DFT-PBE gives MoW2O9 (space group Cmmm, #65) (-1% (001) biaxial strain) a longest distance from W to its first shell of neighbours of 1.917 Å and a strain normal to the (001) plane of 0.118 %.
SevenNet-l3i5 (machine-learned potential) gives Sn2PbZn3P6 (space group P-4m2, #115) an elastic constant C44 of 33.50 GPa.
DFT-PBEsol gives ordered Hg0.5Zn0.5S (space group P63mc, #186) an elastic constant C13 of 48.74 GPa, an elastic constant C33 of 123.7 GPa, an elastic constant C44 of 20.77 GPa, a Poisson's ratio (Hill average) of 0.347, a longitudinal speed of sound in a polycrystal of 3.966 km/s and a transverse speed of sound in a polycrystal of 1.917 km/s.
DFT-PBEsol predicts that β-tin elemental silicon (uniaxial strain ∥ [110]: +4.5%) (remark: without LO-TO splitting) has a highest zone-center phonon of 312 cm⁻¹. In the lab, unstrained Si (Fd-3m) shows a highest zone-centre phonon of 521 cm⁻¹ (at room temperature, by Raman spectroscopy).
DFT-PBE gives cesium manganese triiodide (space group P63/mmc, #194) a calculated band gap of 1.86 eV.
DFT-PBE gives ZnNaHBr2 (space group Pmmm, #47) (15 GPa) a hole mass (harmonic mean over directions) of 0.700 m_e.
GFN1-xTB (tight binding) predicts that indium(III) phosphide has a shear modulus (Hill average) of 25.82 GPa, a Young's modulus (Hill average) of 68.76 GPa, an elastic constant C11 of 91.24 GPa, an elastic constant C12 of 56.44 GPa, an elastic constant C44 of 33.64 GPa and a Poisson's ratio (Hill average) of 0.332. Experimentally, it has a shear modulus of 33 GPa, a Young's modulus of 92 GPa (zincblende, single crystal, 300 K, any direction within (111) plane, derived from measured elastic constants, ultrasound velocity), a C11 of 101.1 GPa, a C12 of 58 GPa (cubic, single crystal, 298 K), a C44 of 46 GPa (cubic ZnS structure) and a Poisson's ratio of 0.292 (isotropic average of measured elastic constants).
DFT-r2SCAN gives Li3CrB2O6 (space group P21/c) a largest spin moment on one atom of 2.890 μB.